At the PET-MAD-S 1.6 (machine-learned potential) level, orthorhombic antiperovskite Ca3NAs shows a formation enthalpy of -1.30 eV atom⁻¹. At the DFT-PBE level, fct CoPt shows a magnetization M of 1.12 Bohr magnetons per atom. In the lab, it shows a net moment of 1.2 μB/atom. At the r2SCAN+rVV10 level, a sheet of TiFeI6 (R3) (2 layers) (remark: doubtful) shows a magnetization M of 0.50 Bohr magnetons per atom. According to r2SCAN+D3(BJ), HfSSe (C2/m, monoclinic) has a lattice parameter a of 13.60 Å, a b lattice parameter of 3.685 Å, a cell length c of 6.368 Å, a mass per unit volume of 6.757 g/cm^3, a mean nearest-neighbor separation of 2.572 Å and a conventional unit-cell parameter β of 116.9 deg. At the DFT-PBE level, Pt3PdSi2 (C222, orthorhombic) shows a formation enthalpy of -0.70 eV atom⁻¹. At the DFT-HSE06 level, wurtzite MgO(10-10) surface (8.6 Å slab) shows a conduction band minimum below the vacuum level of 2.23 eV. Experimentally, MgO (Fm-3m) has an electron affinity of 1 eV. At the DFT-PBEsol level, KTiPBr(11-20) surface (R3m, rhombohedral) (7.5 Å slab) (remark: doubtful: the cells may differ in a second way, such as a distortion that only some of them made, so their differences needn't come from the stated change) shows a mean nearest-neighbor separation of 2.669 Å, a film thickness (nucleus to nucleus) of 7.648 Å and a separation of the closest pair of atoms of 2.368 Å. At the DFT-PBEsol level, Cr2GaC MAX phase(10-10) surface (4.9 Å slab) shows an average DOS within approximately ±0.2 eV of the Fermi level of 0.955 states/eV per atom, a spin polarisation in the vicinity of the Fermi level of 20.93 % and a highest spin magnetic moment among all atomic sites of 0.732 Bohr magnetons. At the DFT (LDA) level, a phosphorus dopant on a sulfur site (next to 3 Cd and 1 Hg) in ordered Cd0.5Hg0.5S (R3m, rhombohedral) (1 of 14 replaced) (remark: doubtful) shows a total spin magnetic moment of the cell of 0.167 Bohr magnetons and a highest spin magnetic moment among all atomic sites of 0.054 Bohr magnetons. At the r2SCAN+rVV10 level, a film with its surfaces parallel to the (110) planes of InP (film thickness ~10 Å) shows a calculated band gap E_g of 1.28 eV. According to DFT-PBE, LaYAg2W4O16 (C2) (remark: doubtful: it includes the strain energy of another functional's geometry) has an energy of mixing ΔE_mix (reference states: LaAgW2O8 and YAgW2O8, both in space group C2/m) of 5.072 meV per atom. At the DFT-PBE level, CaGa4 (C2/m) shows a Ga–neighbour distance averaged over the 5 closest atoms of 2.646 Å.